BEEF-vdW gives AgBiIn$_{2}$NiSb (C2) a cell volume per atom of 23 Å³/atom.
PET-OMAD-S (machine-learned potential) gives ZnTe (zinc telluride) (P6$_{4}$22) (remark: without LO-TO splitting) a maximum zone-center phonon frequency (no LO-TO splitting) of 204 cm-1. Measurements on ZnTe (zinc blende, F-43m) find a highest zone-centre phonon of 177 cm⁻¹ (single crystal, 300 K, off-resonance Raman).